First-principles data

| crystal | method | mean atomic volume [Å³ per atom] | measured |
|---|---|---|---|
| monoclinic ZnAs₂ | vdW-DF-cx | 23 | volume 23.29 Å³/atom (diffraction) |